Simulation summary

- cubic TiNi2 (Fd-3m, no. 227): EAM (force field) shear modulus (Hill average) 67.16 GPa, Young's modulus (Hill average) 174.3 GPa, elastic constant C11 217.2 GPa, elastic constant C12 106.9 GPa, elastic constant C44 76.61 GPa, Poisson's ratio (Hill average) 0.298
- Zr6SnPb (Pm-3): MACE-MPA-0 (machine-learned potential) longitudinal speed of sound in a polycrystal 4.219 km/s, transverse speed of sound in a polycrystal 2.260 km/s, elastic Debye temperature 266.5 K
- trigonal Sr3MnBi2O9 (P-3m1, no. 164): HSE06 density of states within about 0.4 eV of the Fermi level 0.070 states/eV per atom, spin polarisation near the Fermi level 10.21 %, largest spin moment on one atom 3.094 μB
- monoclinic Au2ZnSiS2Te2 (C2, no. 5): HSE06 onset of strong absorption (10 per μm) 2.588 eV, reflectance at 589 nm 28.62 %, refractive index at 589 nm 3.301, extinction coefficient at 589 nm 0.001, refractive index at 193 nm 1.851, extinction coefficient at 193 nm 1.956
- tetragonal GdAgSe2 (I4_1md, no. 109), at 1.5 GPa: MACE-MPA-0 (machine-learned potential) volume 24.7 Å³/atom
- In4Al2PSb5 (P3m1): HSE06 theoretical band gap 0.00 eV
- cubic Ba2MgSeO6 (Fm-3m, no. 225): revTPSS median energy of the optical transitions 9.122 eV
- K2Li4SbAs (Pmm2), +2.25% biaxial strain in the (001) plane: r²SCAN longest distance from K to its first shell of neighbours 3.826 Å, strain normal to the (001) plane -1.675 %
- trigonal RaCrSeO6 (P312, no. 149), at 6 GPa: r²SCAN volume 13.6 Å³/atom
- tetragonal NbAu2Co (P4/mmm, no. 123): SevenNet-0 (machine-learned potential) (remark: doubtful: it relaxed to a cell whose proportions differ from the given one's by over 8%) lowest optical phonon at the zone centre (negative if imaginary) 46.13 cm⁻¹
- orthorhombic MgScNO (Pbcm, no. 57), at 6 GPa: PBEsol mean electron mass 0.59 m_e
- monoclinic C29H23OP (Cc, no. 9), at 1 GPa: rVV10 volume 9.4 Å³/atom; vs measured: C29H23OP (Cc) at ambient pressure: volume = 10.57 Å³/atom (273 K, diffraction)